First-principles data

Sn11OsO24 (space group Pmmm) / r2SCAN meta-GGA / V/N: 12 Å^3/atom
ZnInAsSe (space group Pmn2$_1$, No. 31) / r2SCAN meta-GGA / V/N: 26 Å^3/atom
Zr2CoCuGe2 (space group P3m1) / r2SCAN meta-GGA / V/N: 16 Å^3/atom
Ca$_{10}$Si$_3$O$_{12}$(SO$_4$)$_3$F$_2$ (space group P$\bar{6}$, No. 174) / r2SCAN meta-GGA / V/N: 13 Å^3/atom
LiGe$_2$N$_3$ (space group Cmc2$_1$, No. 36) / r2SCAN+rVV10 / V/N: 11 Å^3/atom
Nb$_5$Ga$_3$ (space group I4/mcm, No. 140) / r2SCAN meta-GGA / V/N: 17 Å^3/atom; vs observed: volume 16.78 Å³/atom (diffraction)
Ca$_7$MgGe$_{16}$O$_{40}$ (space group Cm, No. 8) / r2SCANh / V/N: 11 Å^3/atom
Mn$_3$Pd$_5$ (space group Cmmm, No. 65) / GGA-PBEsol / V/N: 14 Å^3/atom
Nd$_8$BiCr$_7$O$_{24}$ (space group P$\bar{1}$, No. 2) / r2SCAN+U / V/N: 12 Å^3/atom
LiNbO3-type magnesium titanate (space group R3c, No. 161) / HSE06 hybrid DFT / V/N: 10 Å^3/atom; vs observed: MgTiO3 (R-3): volume 10.25 Å³/atom (diffraction)
Y$_{15}$FeO$_{16}$(O$_2$)$_8$ (space group Cm, No. 8) / PBE0 / V/N: 13 Å^3/atom
PrPd3O4 (space group Pm-3n) / r2SCAN meta-GGA / V/N: 13 Å^3/atom
HfSnF$_6$ (space group Fm$\bar{3}$m, No. 225) / r2SCAN0 / V/N: 21 Å^3/atom
mercury(II) hexafluorosilicate (space group R$\bar{3}$, No. 148) / r2SCAN+rVV10 / V/N: 12 Å^3/atom
CdSiAsP (space group Cc, No. 9) / HSE06 hybrid DFT / V/N: 23 Å^3/atom
TmRhZn (space group Pnma, No. 62) / r2SCAN meta-GGA / V/N: 18 Å^3/atom
β-LiAsSe$_2$ / r2SCAN+rVV10 / V/N: 22 Å^3/atom; vs observed: volume 21.74 Å³/atom (100 K, diffraction)
Ti$_4$TaN$_4$ (space group I4/m, No. 87) / DFT-LDA / V/N: 10 Å^3/atom
Rh$_2$ZnGe (space group Fm$\bar{3}$m, No. 225) / r2SCAN meta-GGA / V/N: 13 Å^3/atom
Sc$_5$S$_7$ (space group C2/m, No. 12) / r2SCAN+rVV10 / V/N: 19 Å^3/atom
IrGe$_4$ (space group P3$_1$21, No. 152) / r2SCAN meta-GGA / V/N: 18 Å^3/atom
Sb$_3$O$_7$F (space group Cmmm, No. 65) / r2SCAN meta-GGA / V/N: 12 Å^3/atom
ZnBeS2 (space group I-42d) / r2SCAN meta-GGA / V/N: 17 Å^3/atom
V$_4$W$_3$Mo$_4$ (space group C2/m, No. 12) / r2SCAN meta-GGA / V/N: 15 Å^3/atom
Cd$_8$Sn$_4$Ge$_4$AsP$_{15}$ (space group P1, No. 1) / r2SCANh / V/N: 24 Å^3/atom
Li$_2$SbF$_5$ (space group Cm, No. 8) / r2SCAN meta-GGA / V/N: 14 Å^3/atom
zinc germanate (space group P4$_1$22, No. 91) / r2SCAN meta-GGA / V/N: 10 Å^3/atom; vs observed: Zn2GeO4 (R-3): volume 13.41 Å³/atom (diffraction)
W$_7$MoS$_{16}$ (space group P$\bar{6}$m2, No. 187) / HSE06+D3 / V/N: 17 Å^3/atom
K$_2$ZnAlF$_7$ (space group Imma, No. 74) / r2SCAN meta-GGA / V/N: 14 Å^3/atom
ZrMoC$_2$ (space group P6$_3$/mmc, No. 194) / r2SCAN meta-GGA / V/N: 11 Å^3/atom
Hf4InC3 (space group P63/mmc) / r2SCAN meta-GGA / V/N: 15 Å^3/atom
rock-salt YN (space group Fm-3m) / r2SCAN+rVV10 / V/N: 15 Å^3/atom; vs observed: volume 14.50 Å³/atom (diffraction)